DFT results

fergusonite NbYO<sub>4</sub> [C2/c], +1.12% shear strain between [100] and [010]
functional: HSE06
computed minimum direct energy gap: 5.452 eV
hole eff. mass (directional harmonic avg.): 1.702 m₀
strain energy per atom: 0.293 meV atom⁻¹
shear stress σ<sub>s</sub>: 0.634 GPa
observed: unstrained NbYO4 (monoclinic fergusonite, C2/c): band gap = 4.55 eV (powder, UV-vis diffuse reflectance)

Sc<sub>2</sub>Sr<sub>2</sub>O<sub>5</sub> [P4/mmm], -1.5% biaxial strain in the (100) plane
functional: mBJ
computed minimum direct energy gap: 4.128 eV

ScBiSb2S3Te3 [Pm]
functional: HSE06+D3(BJ)
computed minimum direct energy gap: 1.164 eV
median optical excitation energy: 3.000 eV

C<sub>2</sub>H<sub>6</sub>N<sub>4</sub>O<sub>2</sub> [P2<sub>1</sub>/c]
functional: PBEsol+D3(BJ)
computed minimum direct energy gap: 2.913 eV

C10H10Cl2ZnN6O2 [P-1], on the lattice of C10H10Cl2HgN6O2
functional: M11
computed minimum direct energy gap: 8.889 eV

Ga4TeSeS2, two-dimensional (2D) nanosheet, uniaxial Δa/a0 = -1.5%, with a the shortest lattice vector
functional: HSE06+D3(BJ)
computed minimum direct energy gap: 2.354 eV

Sn2PtS3Se3 [P3m1]
functional: HSE06+D3
computed minimum direct energy gap: 1.954 eV

Ba5Sb2OSe [P4/mmm]
functional: MVS
computed minimum direct energy gap: 1.204 eV

CuLi<sub>2</sub>PS<sub>4</sub> [I-42m]
functional: HSE06
computed minimum direct energy gap: 2.934 eV
median optical excitation energy: 7.147 eV

CdPb<sub>3</sub>Se<sub>4</sub> [I4/mmm]
functional: r2SCAN
computed minimum direct energy gap: 0.609 eV

Zn<sub>3</sub>MgPb<sub>2</sub>S<sub>6</sub> [Pm]
functional: PBE0-1/3
computed minimum direct energy gap: 3.591 eV

BeSe [P-3m1]
functional: HSE06
computed minimum direct energy gap: 5.090 eV
observed: BeSe (zincblende, F-43m): smallest direct gap = 5.5 eV (direct gap at zone centre)

MgCd3Zn2Se6 [Cm], -0.5% biaxial strain in the (001) plane
functional: PBEsol
computed minimum direct energy gap: 0.878 eV

CaSr<sub>2</sub>Br<sub>6</sub> [C2/m], +1.5% uniaxial strain along [001], other dimensions held
functional: HSE06+D3
computed minimum direct energy gap: 5.464 eV
strain energy per atom: 0.670 meV atom⁻¹
tension-positive uniaxial stress: 0.490 GPa

AgK<sub>5</sub>O<sub>2</sub>Te [P4/mmm]
functional: HISS
computed minimum direct energy gap: 3.206 eV
hole eff. mass (directional harmonic avg.): 1.206 m₀
G<sub>Hill</sub>: 11.20 GPa
VRH Young's modulus: 29.18 GPa
second-order elastic constant C<sub>11</sub>: 44.42 GPa
second-order elastic constant C<sub>12</sub>: 9.58 GPa

IrPt2AgO6 [R3]
functional: HSE06
computed minimum direct energy gap: 0.787 eV

InAlSbAs [Pmm2]
functional: LDA
remark: doubtful: the gap is so narrow that the bands may be crossed or inverted
computed minimum direct energy gap: 0.038 eV

CdCu<sub>2</sub>SiTe<sub>4</sub> [Ama2]
functional: ωB97X
computed minimum direct energy gap: 5.305 eV

PdLa<sub>4</sub>O<sub>8</sub> [Cmmm]
functional: PBE0
computed minimum direct energy gap: 3.504 eV

C<sub>10</sub>H<sub>12</sub>P<sub>2</sub>O<sub>4</sub> [P-1], at 0.5 GPa
functional: LDA
computed minimum direct energy gap: 3.629 eV

SrBaNa<sub>2</sub>B<sub>2</sub>O<sub>6</sub> [Cm], +1% biaxial strain in the (100) plane
functional: HSE06
computed minimum direct energy gap: 5.354 eV
strain energy per atom: 1.071 meV atom⁻¹
average in-plane stress (σ<sub>xx</sub> + σ<sub>yy</sub>)/2 (tensile > 0): 1.335 GPa

Hg<sub>3</sub>MgSe<sub>3</sub>Te [Amm2]
functional: HSEsol
computed minimum direct energy gap: 0.300 eV
hole eff. mass (directional harmonic avg.): 0.083 m₀

CO<sub>2</sub>-III [Cmce], +1.2% uniaxial strain along [100]
functional: PBEsol+D3
computed minimum direct energy gap: 7.091 eV

ScZn3AlO6 [R3m], at 3 GPa
functional: r2SCAN
computed minimum direct energy gap: 2.642 eV

Al<sub>3</sub>PAsSb [P3m1], on the lattice of Ga3PAsSb
functional: HSEsol
computed minimum direct energy gap: 1.250 eV

Sr<sub>2</sub>Ca<sub>2</sub>PBiO [I4mm]
functional: HSE06
computed minimum direct energy gap: 1.565 eV

AlAgSe<sub>2</sub> [P4<sub>2</sub>/m]
functional: AM05
computed minimum direct energy gap: 2.869 eV
observed: AlAgSe2 (chalcopyrite, I-42d): band gap = 2.55 eV

Sn<sub>2</sub>PbBaO<sub>6</sub> [Amm2], +1% biaxial strain in the (001) plane
functional: HSE06@PBE
computed minimum direct energy gap: 2.674 eV

Pb3HgZnS5 [R3m]
functional: HSE06
computed minimum direct energy gap: 1.747 eV

Bi<sub>2</sub>Al<sub>3</sub>AgSe<sub>2</sub> [P-4m2]
functional: HSE06
computed minimum direct energy gap: 0.383 eV
hole eff. mass (directional harmonic avg.): 0.106 m₀

Ti<sub>4</sub>K<sub>2</sub>O<sub>9</sub> [C2/m], +2.4% uniaxial strain along [010]
functional: mBEEF
computed minimum direct energy gap: 3.691 eV
observed: unstrained Ti4K2O9 (C2/m): band gap = 3.54 eV (optical absorption edge)

InAl<sub>3</sub>Ga<sub>4</sub>As<sub>6</sub>P<sub>2</sub> [Cm]
functional: r2SCAN
computed minimum direct energy gap: 1.349 eV